DFT results

[MACE-MPA-0 (machine-learned potential)] 8H-zinc sulfide: atomic volume = 20 Å^3/atom; vs experiment: volume = 19.71 Å³/atom (8-layer polytype, diffraction)
[GFN1-xTB (tight binding)] LiInC12 (P6/mmm): atomic volume = 11 Å^3/atom
[PET-MAD-S 1.6 (machine-learned potential)] NbMoN2 (P-3m1), -3% biaxial strain in the (0001) plane: atomic volume = 10 Å^3/atom
[Stillinger-Weber (force field)] ordered Hg0.4Zn0.6S0.4Se0.6 (R3m): atomic volume = 24 Å^3/atom
[PBEsol] zinc-blende BP (F-43m): atomic volume = 12 Å^3/atom; vs experiment: volume = 11.68 Å³/atom (diffraction)
[PET-OMAD-S+D3(BJ) (machine-learned potential)] AlGa2As2Sb (Cm): atomic volume = 24 Å^3/atom
[PBE+U] MnZn2O4 (P4_122): atomic volume = 11 Å^3/atom
[PET-MAD-S 1.6+D3(BJ) (machine-learned potential)] CdZn2Mg3O6 (Pm), -0.8% uniaxial deformation along [010]: atomic volume = 12 Å^3/atom
[PET-MAD-S 1.6 (machine-learned potential)] Ag2PbSnS4 (C2/m), -0.8% uniaxial strain along [100]: atomic volume = 21 Å^3/atom
[PBEsol] K2NiF4-type MnSr2O4: atomic volume = 13 Å^3/atom; vs experiment: volume = 12.80 Å³/atom (diffraction)
[PBE+U] Ni2BaSi2O7 (Cmcm): atomic volume = 14 Å^3/atom
[PBE+D3(BJ)] ordered W0.5Mo0.5Se2 (P-6m2), under biaxial strain of +2.25% in the (0001) plane: atomic volume = 20 Å^3/atom
[PET-OMAD-S+D3(BJ) (machine-learned potential)] ordered W0.5Mo0.5S2 (P-6m2), under biaxial strain of +1.5% in the (0001) plane: atomic volume = 17 Å^3/atom
[PET-OMat-S (machine-learned potential)] PX-phase lead titanate: atomic volume = 15 Å^3/atom; vs experiment: volume = 14.65 Å³/atom (293 K, diffraction)
[PET-OMAD-S (machine-learned potential)] PbSi2Ge3 (C222), -3% biaxial strain in the (010) plane: atomic volume = 23 Å^3/atom
[PBEsol] ordered W0.5Mo0.5O3 (P4cc): atomic volume = 13 Å^3/atom